r2SCAN meta-GGA run on Pt18Fe4CrV (space group I4/mmm, No. 139), -1.6% biaxial strain in the (001) plane (remark: not the ground state) finished: net magnetic moment = 1.0 μB/atom
r2SCAN meta-GGA run on GdAgOS (space group P4/nmm), on the lattice of GdAgOSe finished: net magnetic moment = 1.8 μB/atom
HSE06 hybrid DFT run on VAg3 (space group P63/mmc) finished: net magnetic moment = 0.0 μB/atom
GGA-PBEsol run on Ni7Fe (space group P-6m2, No. 187) finished: net magnetic moment = 0.9 μB/atom
r2SCAN meta-GGA run on AuCoRu6 (space group Pm-3, No. 200), on the lattice of Ru6CoCu (remark: doubtful) finished: net magnetic moment = 0.2 μB/atom
r2SCAN0 run on YCuF6 (space group R-3m) finished: net magnetic moment = 0.2 μB/atom
LAK run on SnCoMn2 (space group F-43m, No. 216), at 15 GPa finished: net magnetic moment = 2.2 μB/atom; vs experiment: SnCoMn2 (F-43m) at ambient pressure: saturation moment per atom 0.745 μB (polycrystal, 5 K, SQUID)
r2SCAN meta-GGA run on HgMn2S2Te (space group Imm2, No. 44) (remark: not the ground state) finished: net magnetic moment = 1.7 μB/atom